Computed values

When tetragonal Eu3In2O5F2 (space group I4/mmm) is calculated with DFT (PBEsol), the magnetic moment per atom is 1.73 Bohr magnetons per atom. When tetragonal zirconium silicon sulfide (space group P4/nmm) ((001) in-plane biaxial strain of +2.4%) is calculated with DFT (PBEsol), the computed VBM–CBM gap is 0.00 eV. In experiments on unstrained ZrSiS (tetragonal layered, P4/nmm), the band gap is 0 eV (metallic, no gap).